Computed values

| Crystal | Space group | Case | observed | Functional | Remark | Result |
|---|---|---|---|---|---|---|
| orthorhombic Au<sub>2</sub>TlRbI<sub>4</sub> | I222 | - | - | SCAN+rVV10 | - | harmonic mean of the directional hole effective masses 1.555 m₀ |
| orthorhombic Mg<sub>4</sub>N<sub>2</sub>HF | Imma | - | - | WC | doubtful: it includes the strain energy of another functional's geometry | heat of formation -1.17 eV per atom |
| orthorhombic SnGa<sub>2</sub>Sc<sub>5</sub> | Fmmm | - | - | r2SCAN+SOC | - | electronic density of states near the Fermi level (within about 0.4 eV) 0.948 states/eV per atom |
| tetragonal Fe2B | I4/mcm | - | ordered moment = 1.9 μB (tetragonal CuAl2-type, for Fe) | DFT (LDA) | - | electronic density of states near the Fermi level (within about 0.4 eV) 0.737 states/eV per atom; electron spin polarization in an energy window around E<sub>F</sub> -26.06 %; maximum atom-resolved spin moment 2.079 μ_B |
| VPd3 | Pm-3m | - | - | hybrid DFT (HSE06) | - | net magnetic moment μ 0.53 μ_B/atom |
| Nb6WRh | I4/mmm | neutral Nb vacancy (8-fold site), 32-atom cell | - | DFT-PBEsol | - | electronic density of states near the Fermi level (within about 0.4 eV) 0.895 states/eV per atom |
| 2H-NbS2 | P63/mmc | - | - | r2SCAN+rVV10+SOC | - | electronic density of states near the Fermi level (within about 0.4 eV) 0.686 states/eV per atom |
| Y2PdAg | P4/mmm | - | - | DFT (r2SCAN) | - | lattice parameter a 3.548 angstrom; unit-cell parameter c 7.186 angstrom |